{"formula": "TiLaO2S", "sg": "P4/mmm", "xc": "PBEsol", "remark": "without LO-TO splitting", "top zone-centre optical mode [cm-1]": 491}
{"formula": "Ge2CO2", "sg": "I-4m2", "case": "biaxial ε_∥ = -2%, (001) plane", "xc": "mBJ", "computed band-gap energy [eV]": 3.22}
{"formula": "BiY3O4Se2", "sg": "Amm2", "case": "biaxial ε_∥ = +1%, (010) plane", "xc": "r2SCAN+rVV10", "m_e* [m_0]": 0.93}
{"formula": "MnTe (manganese telluride)", "sg": "P6_3/mmc", "case": "biaxial ε_∥ = +2%, (0001) plane", "xc": "WC", "Fermi velocity averaged over the Fermi surface [10⁵ m/s]": 3.172, "highest spin moment of any atom [Bohr magnetons]": 3.815, "observed": "MnTe (P63/mmc): ordered moment = 4.62 μB (for Mn, at 2 K, by neutron diffraction, on a single crystal)"}
{"formula": "ordered Ta0.5Nb0.5N", "sg": "P2/m", "case": "pressure: 6 GPa", "xc": "LDA", "D(E) averaged from about 0.4 eV below to about 0.4 eV above E_F [states/eV per atom]": 0.412}
{"formula": "hexagonal molybdenum phosphide", "case": "under uniaxial strain of -3% in the [11-20] direction, other dimensions fixed", "xc": "PBE", "computed band-gap energy [eV]": 0.00, "observed": "unstrained MoP (P-6m2): band gap = 0 eV (a metal, no gap)"}
{"formula": "GaInNSb", "sg": "Pmm2", "xc": "LAK", "remark": "doubtful: it includes the strain energy of another functional's geometry", "formation energy from the elements [eV atom⁻¹]": 0.02}
{"formula": "Hf3Se5Te", "case": "two-dimensional structure, biaxial strain ε_∥ = +2.4%", "xc": "PW91", "E_vac − E_VBM [eV]": 5.45}
{"formula": "ordered GaSe0.5S0.5", "sg": "R3m", "xc": "PET-OMat-S+D3(BJ) (machine-learned potential)", "cell volume per atom [Å³/atom]": 23.0}
{"formula": "ordered Mg0.5Cd0.25Zn0.25O", "sg": "P3m1", "case": "P3m1 ordering, 40% unlike pairs", "xc": "SCAN", "computed band-gap energy [eV]": 1.36}
{"formula": "VTa3O10", "sg": "Pm", "xc": "PBE0", "computed band-gap energy [eV]": 3.57}
{"formula": "Ga2Cr3V3", "sg": "Pmm2", "xc": "PBEsol", "remark": "doubtful: it includes the strain energy of another functional's geometry", "formation energy from the elements [eV atom⁻¹]": -0.14}